Calculated properties

| Crystal | Space group | System | Functional | Result | experimental value |
|---|---|---|---|---|---|
| zinc-blende GaP | F-43m | -1% biaxial strain in the (001) plane | DFT-PBEsol | density 4.207 g/cm³; mean nearest-neighbour (NN) spacing 2.346 Å; minimum first-shell distance around P 2.346 Å; d_max from P to its first coordination shell 2.346 Å; strain along the (001) plane normal 0.862 % | unstrained GaP (zinc blende, F-43m): density = 4.138 g/cm³ |
| Mg₃ZnO₄ | Cm, monoclinic | - | DFT-PBEsol | density 3.543 g/cm³; mean nearest-neighbour (NN) spacing 1.970 Å; lattice parameter a 11.66 Å; length of lattice vector b 3.283 Å; length of lattice vector c 5.663 Å; conventional-cell β 119.0 ° | - |
| NaInO2 | R-3m | - | DFT-PBEsol | density 4.632 g/cm³; mean nearest-neighbour (NN) spacing 2.137 Å; lattice parameter a 3.306 Å; length of lattice vector c 19.29 Å; mean bond length between the Na site and its 2 nearest neighbours 2.114 Å | - |
| TaNb₃ | Fm-3m, cubic | - | DFT-PBEsol | density 10.89 g/cm³; mean nearest-neighbour (NN) spacing 2.834 Å; lattice parameter a 6.545 Å; average nearest-neighbor distance around Nb (CN = 8) 2.834 Å; average nearest-neighbor distance around Ta (CN = 8) 2.834 Å | - |
| rock salt strontium monosulfide | Fm-3m, cubic | - | DFT-PBEsol | density 3.739 g/cm³; mean nearest-neighbour (NN) spacing 2.984 Å; lattice parameter a 5.968 Å; mean bond length between the Sr site and its 6 nearest neighbours 2.984 Å | density = 3.7 g/cm³ (NaCl type), a = 6.02 Å (cubic) |
| rock salt caesium chloride | - | - | DFT-PBEsol | density 3.404 g/cm³; mean nearest-neighbour (NN) spacing 3.450 Å; lattice parameter a 6.900 Å; min. NN distance for Cs 3.450 Å | density = 3.23 g/cm³ (halite type, high-temperature phase), a = 7.1 Å (β (B1), above 730 K) |
| NiAgRu₂ | I4/mmm, tetragonal | - | DFT-PBEsol | density 11.42 g/cm³; mean nearest-neighbour (NN) spacing 2.588 Å; lattice parameter a 3.660 Å; length of lattice vector c 8.003 Å; mean bond length between the Ru site and its 12 nearest neighbours 2.670 Å | - |
| Ga₃N₂As | I-4m2, tetragonal | - | DFT-PBEsol | density 5.938 g/cm³; mean nearest-neighbour (NN) spacing 2.067 Å; lattice parameter a 3.464 Å; length of lattice vector c 14.55 Å; mean bond length between the N site and its 4 nearest neighbours 2.012 Å | - |
| CsMgBr₃ (caesium magnesium bromide) | P6₃/mmc, hexagonal | - | DFT-PBEsol | density 4.125 g/cm³; mean nearest-neighbour (NN) spacing 2.884 Å; lattice parameter a 7.554 Å; length of lattice vector c 6.467 Å; mean bond length between the Mg site and its 6 nearest neighbours 2.661 Å | - |
| ZnSe (zinc monoselenide) | - | +0.8% (001) biaxial strain | DFT-PBEsol | density 5.316 g/cm³; mean nearest-neighbour (NN) spacing 2.447 Å; minimum first-shell distance around Se 2.447 Å; d_max from Se to its first coordination shell 2.447 Å; strain along the (001) plane normal -0.960 % | unstrained ZnSe (F-43m): density = 5.26 g/cm³ (theoretical density) |
| Cu₂PdH₂ | I4/mmm, tetragonal | - | DFT-PBEsol | density 9.082 g/cm³; mean nearest-neighbour (NN) spacing 1.775 Å; lattice parameter a 2.835 Å; length of lattice vector c 10.72 Å; mean bond length between the Cu site and its 5 nearest neighbours 1.964 Å | - |
| rock salt hafnium monoboride | - | - | DFT-PBEsol | density 11.46 g/cm³; mean nearest-neighbour (NN) spacing 2.394 Å; lattice parameter a 4.787 Å; mean bond length between the B site and its 6 nearest neighbours 2.394 Å | density = 12.8 g/cm³ (cubic, theoretical density), a = 4.62 Å (NaCl type) |
| B1 lutetium(III) nitride | - | - | DFT-PBEsol | density 12.01 g/cm³; mean nearest-neighbour (NN) spacing 2.355 Å; lattice parameter a 4.710 Å; mean bond length between the Lu site and its 6 nearest neighbours 2.355 Å | density = 11.6 g/cm³ (cubic, 298 K), a = 4.756 Å (rock salt) |
| WAl5 | P6322 | - | DFT-PBEsol | density 5.821 g/cm³; mean nearest-neighbour (NN) spacing 2.739 Å; lattice parameter a 4.876 Å; length of lattice vector c 8.834 Å; mean bond length between the W site and its 12 nearest neighbours 2.775 Å | WAl5 (δ, hexagonal MoAl5-type): density = 5.71 g/cm³ (X-ray) |
| ZrSiO | P4/nmm, tetragonal | - | DFT-PBEsol | density 5.754 g/cm³; mean nearest-neighbour (NN) spacing 2.231 Å; lattice parameter a 3.280 Å; length of lattice vector c 7.258 Å; mean bond length between the O site and its 5 nearest neighbours 2.348 Å | - |
| Pt7Li | Fm-3m | - | DFT-PBEsol | density 19.57 g/cm³; mean nearest-neighbour (NN) spacing 2.741 Å; lattice parameter a 7.752 Å; mean bond length between the Li site and its 12 nearest neighbours 2.741 Å | a = 7.725 Å (diffraction) |